Within r2SCAN meta-GGA, NaPd<sub>2</sub>H<sub>2</sub> [No. 139] is found to have a volume of 11.0 Å³/atom. Within r2SCAN meta-GGA, triclinic calcium arsenate fluoride apatite is found to have a volume of 13.3 Å³/atom. Experiment gives it a volume of 13.46 Å³/atom (diffraction). Within r2SCAN meta-GGA, Mg2Ga2Al [I4/mmm] is found to have a width of the hyperbolic range of photon energy of 0.00 eV, a chroma C* of 0.00, a lightness L* of 95, a redness a* of 0.00, a yellowness b* of 0.00 and a least plasma energy over polarisations of 5.61 eV. SrCd3Ge [I4mm] was studied in r2SCAN meta-GGA, where its energy of formation equals -0.37 eV/atom. RbAu<sub>3</sub>Te<sub>2</sub> [No. 164] was studied in r2SCAN+rVV10, where its density equals 8.07 g/cm³, its energy above competing phases equals 60 meV/atom and its cohesive energy equals 3.22 eV/atom. Ra<sub>2</sub>LaI<sub>2</sub>Br<sub>5</sub> [No. 11] was studied in r2SCAN+rVV10, where its net moment equals 0.00 μB/atom. Within r2SCAN meta-GGA, Si<sub>3</sub>P<sub>2</sub> [No. 12] (temperature: 300) is found to have a share of the heat-carrying phonons' scattering that is by four-phonon collisions at 300 K by the Boltzmann equation in r2SCAN of 6 % and a free path beyond which half of the heat is carried at 300 K by the Boltzmann equation in r2SCAN of 324.3 nm. K<sub>6</sub>PdTe<sub>2</sub> [No. 189] was studied in r2SCAN meta-GGA, where its volume equals 38.8 Å³/atom. Al2I3Br3 [P31m] (temperature: 300, doping: 19) was studied in a constant relaxation time in r2SCAN with spin-orbit coupling, where its Seebeck coefficient with 10¹⁹ electrons per cm³ at 300 K from the bands alone equals -255 μV/K and its Seebeck coefficient with 10¹⁹ holes per cm³ at 300 K from the bands alone equals 324 μV/K. Within r2SCAN+rVV10, LaPd [Cmcm] is found to have a net moment of 0.00 μB/atom. Na<sub>2</sub>O<sub>2</sub> (sodium peroxide) [No. 189] was studied in r2SCAN+rVV10, where its calculated Kane energy of the transition across the least direct gap equals 0.47 eV. Within G0W0 with spin-orbit coupling, CsTlO [No. 12] is found to have a calculated band gap of 2.72 eV. Zn(N<sub>3</sub>)<sub>2</sub> (zinc azide) [No. 122] was studied in r2SCAN, of the electrons alone, at long wavelengths, where its refractive index equals 1.554 and its birefringence equals 0.449. Within DFT (PBE), LuTeCl [No. 11] is found to have a static permittivity of 9.3. Within r2SCAN+rVV10, SrCuN [No. 63] is found to have a density of 4.80 g/cm³ and a cohesive energy of 4.15 eV/atom. Within r2SCAN meta-GGA, trigonal thallium molybdate is found to have an energy of formation of -1.67 eV/atom.